Within PBE, monoclinic Cu₂InAlO₄ (C2/m) (ε_[100] = -1%, uniaxial) is found to have a cell volume per atom of 12.3 Å3/atom. trigonal ordered Sn₀.₁₂₅Ge₀.₆₂₅Si₀.₂₅ (P3m1) was studied in PBE, where its D(E) averaged from about 0.2 eV below to about 0.2 eV above E_F equals 0.074 states/eV per atom. rhombohedral CoMo (R-3m) was studied in PBEsol (remark: not the ground state), where its magnetic moment per atom equals 0.17 μB per atom. monoclinic Ga₂Al₂PSb₃ (Pm) was studied in MACE-MPA-0+D3(BJ) (machine-learned potential), where its shear modulus (VRH average) equals 29.13 GPa, its Young's modulus E in the Hill approximation equals 75.67 GPa, its Hill-averaged Poisson ratio equals 0.299, its Vickers hardness (empirical model) equals 4.399 GPa, its isotropic aggregate V_P equals 4.689 km/s and its transverse elastic wave velocity in the polycrystal equals 2.512 km/s. Sn2Si3C5 (R3m) was studied in rev-vdW-DF2, where its a equals 3.093 Å, its lattice parameter c equals 48.24 Å, its crystal density equals 4.757 g/cm³ and its average nearest-neighbor distance equals 1.873 Å. Within r2SCAN, HfCo2 (Fd-3m) (at 3 GPa) is found to have a softest optical mode frequency at q = 0 (negative if unstable) of 120.0 cm-1. orthorhombic PdSeS (Pca2₁) (ε_biax = -2% in the (001) plane) was studied in rev-vdW-DF2, where its a equals 5.663 Å, its lattice parameter b equals 5.571 Å, its lattice parameter c equals 7.736 Å, its crystal density equals 5.918 g/cm³, its average nearest-neighbor distance equals 2.289 Å and its min. Se–1NN distance equals 2.269 Å. Within PBE, tetragonal ordered Zr₀.₅Hf₀.₅O₂ (P-4m2) (ε_[110] = +1.2%, uniaxial) is found to have an a of 3.622 Å, a lattice parameter c of 5.246 Å, a crystal density of 8.053 g/cm³, an average nearest-neighbor distance of 2.076 Å, a min. Zr–1NN distance of 2.081 Å and a largest Zr–ligand distance in the first coordination shell of 2.081 Å. Within GFN1-xTB (tight binding), SnSi6Ge7 (R3) (+0.8% biaxial strain in the (0001) plane) is found to have a cell volume per atom of 23.9 Å3/atom. Within PBE, cubic BaPbTi₂O₆ (Fm-3m) is found to have a calculated band gap of 1.88 eV. Within rev-vdW-DF2, tetragonal PbCuO₂ (P4/nmm) is found to have an E_form of -0.87 eV per atom. orthorhombic RbInNi₂F₁₀ (Pmma) was studied in r2SCAN, where its maximum atom-resolved spin moment equals 2.120 Bohr magnetons. Within LDA, Sr2ZrHfO6 (P4mm) is found to have a conduction-band effective mass of 0.55 m₀. cubic Sr₂TiMnO₆ (Fm-3m) (ε_biax = +2.4% in the (001) plane) was studied in LDA, where its calculated band gap equals 0.43 eV. antiperovskite Y₃InC (ε_biax = +2.4% in the (110) plane) was studied in r2SCAN, where its calculated band gap equals 0.00 eV. Within PBEsol, GaAlNAs (P3m1) (-1% biaxial strain in the (0001) plane) is found to have an a of 3.485 Å, a lattice parameter c of 6.022 Å, a crystal density of 4.866 g/cm³, an average nearest-neighbor distance of 2.078 Å, a min. As–1NN distance of 2.319 Å and a largest As–ligand distance in the first coordination shell of 2.484 Å. Within LAK, tetragonal strontium titanium oxide (P4mm) (P = 15 GPa) is found to have a calculated direct gap E_g,dir of 2.937 eV. When SrTiO3 (cubic perovskite, Pm-3m) at ambient pressure is measured, the smallest direct gap is 3.75 eV (Γ-Γ). Within PBE+D3, monoclinic SiGe₂N₄ (P2₁/m) (+6.75% [001]/[010] shear strain) is found to have a conduction-band effective mass of 0.35 m₀. WO3 (P-421m) (at 8 GPa) was studied in PBEsol, where its cell volume per atom equals 13.3 Å3/atom. When WO3 (P21/c) at ambient pressure is measured, the volume is 13.22 Å³/atom (diffraction). Within r2SCAN, tetragonal ordered Ge₀.₅Si₀.₅O₂ (I4₁md) is found to have a conduction-band effective mass of 0.34 m₀. trigonal Ge₂SbScTe₅ (P3m1) was studied in rev-vdW-DF2, where its a equals 4.215 Å, its lattice parameter c equals 17.06 Å, its crystal density equals 6.011 g/cm³, its average nearest-neighbor distance equals 2.932 Å, its min. Ge–1NN distance equals 2.907 Å and its largest Ge–ligand distance in the first coordination shell equals 3.099 Å. Within PBEsol, Mg3Sb2 (Pn-3m) is found to have an E_form of -0.25 eV per atom. In experiments on Mg3Sb2 (α, P-3m1), the formation enthalpy is -71.74 kcal/mol (298 K). Within PBEsol, tetragonal CaCoNiP₂ (I-4m2) (ε = +3.6% along [001], all other strain components zero) is found to have a D(E) averaged from about 0.2 eV below to about 0.2 eV above E_F of 0.727 states/eV per atom, a spin polarization around the Fermi energy of -30.82 %, a maximum atom-resolved spin moment of 0.589 Bohr magnetons, an energy relative to the unstrained structure of 9.666 meV atom⁻¹ and an axial stress under uniaxial loading (tensile positive) of 5.730 GPa. Within r²SCAN0, orthorhombic disodium metasilicate (Cmc2₁) is found to have a calculated direct gap E_g,dir of 7.158 eV.